DFT results

Task: estimate the GGA-PBE result for FeSb₂ (#58).
Answer: calculated density 8.15 g/cm^3, energy relative to the most stable decomposition products -6 meV per atom, crystal binding energy relative to isolated atoms 3.45 eV/atom and DOS(E_F) 0.21 per eV per atom
Measurements on it find a density of 8.154 g/cm³ (loellingite, 298 K).

Q: What does HSEsol give for tetragonal TlSe?
A: The atomic volume is 28 Å³ per atom.
Experimentally, it has a volume of 28.02 Å³/atom (diffraction).

Q: What does r²SCAN+U give for NiCoFe4O8 (C2/m)?
A: The largest site-resolved magnetic moment is 3.96 Bohr magnetons, the saturation magnetisation μ_0M_s is 0.40 T and the energy of the lowest non-ferromagnetic order relative to the ferromagnetic state is -207 meV per magnetic atom.
Experimentally, Co0.5Ni0.5Fe2O4 (cubic spinel, Fd-3m) has a saturation moment per atom of 0.3471 μB (nanostructure, 10 K, vibrating sample magnetometry).

Task: estimate the r²SCAN with spin-orbit coupling result for KBaBiCl₆ (#7).
Answer: VBM spin splitting (r2SCAN) 0.000 meV, valence-band-edge Rashba constant calculated with r²SCAN 0.01 eV Å, CBM spin splitting (r2SCAN) 1 meV, α_R (CBM, r2SCAN) 0.04 eV Å and valley splitting Δ_v of the valence band edge at the r²SCAN level 0.000 meV